DFT results

LDA run on Sn2ZrGeO8 (I-4), neutral point defect V_Sn (4-fold site), simulation box of 24 atoms finished: calculated largest eigenvalue gap in the neighborhood of the Fermi level = 1.389 eV, calculated energy gap between occupied and unoccupied states = 0.115 eV
PBEsol run on HfZrTi2S8 (Pm) finished: calculated largest eigenvalue gap in the neighborhood of the Fermi level = 0.417 eV, calculated energy gap between occupied and unoccupied states = 0.417 eV
r²SCAN run on SnGeSi2O8 (P1), point defect B_Si (site 2 of 2), sublattice concentration 1/4 finished: calculated largest eigenvalue gap in the neighborhood of the Fermi level = 2.867 eV, calculated energy gap between occupied and unoccupied states = 0.661 eV
r²SCAN run on ordered W0.25Mo0.75Se2 (Pmm2), neutral point defect Se_Mo (site 2 of 3), simulation box of 24 atoms (remark: doubtful: the moment doesn't fit the electron count, so bands are partly filled on this k-mesh) finished: calculated largest eigenvalue gap in the neighborhood of the Fermi level = 0.324 eV, calculated energy gap between occupied and unoccupied states = 0.000 eV
mBJ run on SnSiO4 (P21) finished: calculated largest eigenvalue gap in the neighborhood of the Fermi level = 4.518 eV, calculated energy gap between occupied and unoccupied states = 4.518 eV
HSE06 run on LuYO3 (R32), neutral point defect V_O (site 1 of 2), simulation box of 30 atoms finished: calculated largest eigenvalue gap in the neighborhood of the Fermi level = 3.427 eV, calculated energy gap between occupied and unoccupied states = 2.081 eV
HSE06 run on TiHf2S6 (C2/m), neutral point defect Ti_Hf, simulation box of 27 atoms finished: calculated largest eigenvalue gap in the neighborhood of the Fermi level = 1.249 eV, calculated energy gap between occupied and unoccupied states = 1.249 eV
revTPSS run on PtZrGe (F-43m), point defect Ir_Pt, sublattice concentration 1/8 finished: calculated largest eigenvalue gap in the neighborhood of the Fermi level = 1.157 eV, calculated energy gap between occupied and unoccupied states = 0.000 eV
HSE06 run on Ga2In2SSe3 (P3m1) finished: calculated largest eigenvalue gap in the neighborhood of the Fermi level = 1.449 eV, calculated energy gap between occupied and unoccupied states = 1.449 eV
HSE06@PBE run on SbSBr (Pnma), neutral point defect V_Sb, simulation box of 24 atoms finished: calculated largest eigenvalue gap in the neighborhood of the Fermi level = 1.109 eV, calculated energy gap between occupied and unoccupied states = 0.604 eV, total spin magnetic moment of the cell = 1 Bohr magnetons, largest single-site spin moment (m_max) = 0.135 Bohr magnetons; vs observed: undoped SbSBr (SbSI type, Pnma): band gap = 2.22 eV
PBE run on BIBO (BiB3O6), point defect Sn_B (3-fold site), sublattice concentration 1/12 finished: calculated largest eigenvalue gap in the neighborhood of the Fermi level = 1.709 eV, calculated energy gap between occupied and unoccupied states = 0.994 eV; vs observed: undoped BiB3O6 (C2): band gap = 4.55 eV (single crystal)
HSE06@PBE run on ordered Mg0.5Zn0.5O (Cm), neutral point defect V_O (next to 1 Mg and 3 Zn), 32-atom supercell at +3% (11-20) epitaxial strain finished: calculated largest eigenvalue gap in the neighborhood of the Fermi level = 2.907 eV, calculated energy gap between occupied and unoccupied states = 2.907 eV; vs observed: Mg0.5Zn0.5O (alloy): band gap = 4.5 eV (film, metastable solid solution)
PBE run on InSc2YN4 (C2/m) finished: calculated largest eigenvalue gap in the neighborhood of the Fermi level = 0.966 eV, calculated energy gap between occupied and unoccupied states = 0.966 eV
B3LYP+D3(BJ) run on ordered Sc0.6In0.4N (Immm), neutral point defect In_Sc (site 2 of 2), simulation box of 30 atoms finished: calculated largest eigenvalue gap in the neighborhood of the Fermi level = 2.933 eV, calculated energy gap between occupied and unoccupied states = 2.933 eV
HSE06@PBE run on scheelite-type CaSeO4, point defect Cd_Ca, sublattice concentration 1/4 finished: calculated largest eigenvalue gap in the neighborhood of the Fermi level = 4.624 eV, calculated energy gap between occupied and unoccupied states = 4.624 eV
HSEsol run on AlGaB4N6 (Cm) finished: calculated largest eigenvalue gap in the neighborhood of the Fermi level = 5.582 eV, calculated energy gap between occupied and unoccupied states = 5.582 eV
HSEsol run on MgB2SnO6 (R-3) finished: calculated largest eigenvalue gap in the neighborhood of the Fermi level = 5.720 eV, calculated energy gap between occupied and unoccupied states = 5.720 eV
PBE0 run on pyrite-type CdS2 (Pa-3), point defect Br_S, sublattice concentration 1/16 (remark: doubtful) finished: calculated largest eigenvalue gap in the neighborhood of the Fermi level = 1.819 eV, total spin magnetic moment of the cell = 1 Bohr magnetons
r2SCAN+rVV10 run on tetragonal double perovskite GaSr2SbO6 finished: calculated largest eigenvalue gap in the neighborhood of the Fermi level = 2.338 eV, calculated energy gap between occupied and unoccupied states = 2.338 eV; vs observed: band gap = 3.52 eV (powder, 295 K, diffuse reflectance)
r2SCAN0 run on Al2TaNbO8 (Pnc2) finished: calculated largest eigenvalue gap in the neighborhood of the Fermi level = 5.623 eV, calculated energy gap between occupied and unoccupied states = 5.623 eV
r²SCAN run on delafossite GaCuO2, neutral point defect V_Ga, simulation box of 28 atoms finished: calculated largest eigenvalue gap in the neighborhood of the Fermi level = 1.472 eV, calculated energy gap between occupied and unoccupied states = 0.000 eV; vs observed: undoped GaCuO2 (R-3m): band gap = 2.55 eV (powder, optical absorption)
LDA run on Mg2CdZnO4 (P1) finished: calculated largest eigenvalue gap in the neighborhood of the Fermi level = 1.098 eV, calculated energy gap between occupied and unoccupied states = 1.098 eV
vdW-DF-C09 run on 1T-HfSe2 (P-3m1) finished: calculated largest eigenvalue gap in the neighborhood of the Fermi level = 0.557 eV, calculated energy gap between occupied and unoccupied states = 0.557 eV; vs observed: band gap = 1.13 eV (CdI2 type, indirect, optical absorption)
mBJ run on Al2BiScO6 (R3), point defect Sn_Bi, sublattice concentration 1/4 finished: calculated largest eigenvalue gap in the neighborhood of the Fermi level = 1.671 eV, calculated energy gap between occupied and unoccupied states = 1.100 eV
HSE06@PBE run on AlBN2 (Cm), point defect C_N (4-fold site), sublattice concentration 1/16 (remark: doubtful) finished: calculated largest eigenvalue gap in the neighborhood of the Fermi level = 1.931 eV
PBE run on ZrAg2SrTe4 (Cmm2) finished: calculated largest eigenvalue gap in the neighborhood of the Fermi level = 1.053 eV, calculated energy gap between occupied and unoccupied states = 1.053 eV
HSE06@PBE run on BN, two-dimensional (2D) nanosheet finished: calculated largest eigenvalue gap in the neighborhood of the Fermi level = 5.651 eV, calculated energy gap between occupied and unoccupied states = 5.651 eV
PBE+D3 run on Al4GaInN6 (Cm), neutral point defect V_N (site 5 of 6), simulation box of 36 atoms (remark: doubtful: the moment doesn't fit the electron count, so bands are partly filled on this k-mesh) finished: calculated largest eigenvalue gap in the neighborhood of the Fermi level = 2.253 eV, calculated energy gap between occupied and unoccupied states = 0.000 eV
r²SCAN run on ordered Zn0.75Cd0.25As2 (C222), neutral point defect V_As (next to 2 As, 1 Cd and 1 Zn), simulation box of 24 atoms finished: calculated largest eigenvalue gap in the neighborhood of the Fermi level = 0.852 eV, calculated energy gap between occupied and unoccupied states = 0.000 eV
r²SCAN run on Al2GaN3 (Cm), point defect Ge_Al (site 2 of 4), sublattice concentration 1/8 finished: calculated largest eigenvalue gap in the neighborhood of the Fermi level = 2.959 eV, calculated energy gap between occupied and unoccupied states = 0.000 eV; vs observed: Al2GaN3 (alloy, P63mc): band gap = 4.87 eV (film, optical transmittance and reflectance)
r²SCAN run on Si7Sb (R3m), two solute atoms near each other finished: calculated largest eigenvalue gap in the neighborhood of the Fermi level = 0.265 eV, calculated energy gap between occupied and unoccupied states = 0.000 eV
r²SCAN run on MoCr2Si6 (C222), neutral Cr-on-Mo antisite, 36-atom cell finished: calculated largest eigenvalue gap in the neighborhood of the Fermi level = 0.420 eV, calculated energy gap between occupied and unoccupied states = 0.420 eV